K2MnGeF6 in R-3 by MS-B86bl (remark: doubtful: it includes the strain energy of another functional's geometry) => formation enthalpy -2.35 eV per atom
Al2Zr2TeSe in P4mm by r²SCAN => electronic DOS in a window of about ±0.2 eV centered on the Fermi energy 0.638 states/eV per atom
CaHF in P-43m by HSE06+BSE => optical transition energy (median) 7.514 eV
palmierite-type Ba3Nb2O8 by HSE06 => unit-cell edge length a 6.093 Å, c-axis length 21.18 Å, mass density 5.308 g/cm^3, ⟨dNN⟩ 2.019 Å; vs expt.: a = 6.048, c = 21.289 Å (diffraction)
Mg2P2O7 in P21/c by GGA-PBEsol => mh* (harmonic average over directions) 3.062 m_e
NaInS2 in I-42d by OFR2 => mh* (harmonic average over directions) 0.695 m_e
ScZn3AlO6 in R3m by SCAN => conduction-band effective mass 0.35 m_e
MnZrO3 in R3c, +1.5% (0001) biaxial strain, out-of-plane dimension fixed by HSE06 => calculated minimum direct band gap 4.575 eV, maximum local spin moment 4.546 Bohr magnetons
AgPS in Pnma, P = 0.5 GPa by HSE06 => volume per atom 20.8 A^3/atom
TiPtAl2 in P4/mmm by PET-OMat-S (machine-learned potential) (remark: without LO-TO splitting) => highest Γ-point phonon frequency 305 1/cm
MnNiSn in F-43m by WC => volume per atom 16.2 A^3/atom
FrRb2TaTe4 in P-42c, ordered P222 structure with 33% unlike-atom pairs by sX-LDA => calculated energy gap 1.70 eV
ordered PtIn0.75Al0.25 in I4/mmm by GGA-PBEsol => volume per atom 16.7 A^3/atom
MgHgPb2As4 in I-4, +1% isotropic strain within the (001) plane by MACE-MPA-0+D3(BJ) (machine-learned potential) => volume per atom 29.3 A^3/atom
SiC2N4 in Pn-3m, +3.6% isotropic strain within the (111) plane by SevenNet-0 (machine-learned potential) => E_strained − E_unstrained -7.538 meV/atom, mean in-plane stress (negative in compression) 1.597 GPa
SiSe2 in C2/c by BEEF-vdW => calculated minimum direct band gap 1.000 eV
LuSeO3F in P-1, -1% isotropic strain within the (001) plane by PET-OMat-S (machine-learned potential) (remark: doubtful) => E_strained − E_unstrained 1.182 meV/atom, mean in-plane stress (negative in compression) -1.173 GPa
InGa7Te2Se6 in P3m1 by BLYP+D3(BJ) (remark: doubtful: it includes the strain energy of another functional's geometry) => formation enthalpy -0.48 eV per atom
C2N2S3 in Pnma, P = 2 GPa by rVV10 => mh* (harmonic average over directions) 2.232 m_e
TiPtNiHg in I-4m2 by r²SCAN => formation enthalpy -0.36 eV per atom
21R-SiC, sheared by +6.75% between the [1-100] and [11-20] axes by PET-MAD-S 1.6+D3(BJ) (machine-learned potential) => E_strained − E_unstrained 25.50 meV/atom, shear stress τ 12.05 GPa
MgPd4O8 in R-3m by LDA => electronic DOS in a window of about ±0.4 eV centered on the Fermi energy 0.611 states/eV per atom
Cu2TlAlSe4 in I-42m by N12 => formation enthalpy -0.35 eV per atom
AgGa4AlSe8 in P-42m by GGA-PBEsol => calculated minimum direct band gap 0.686 eV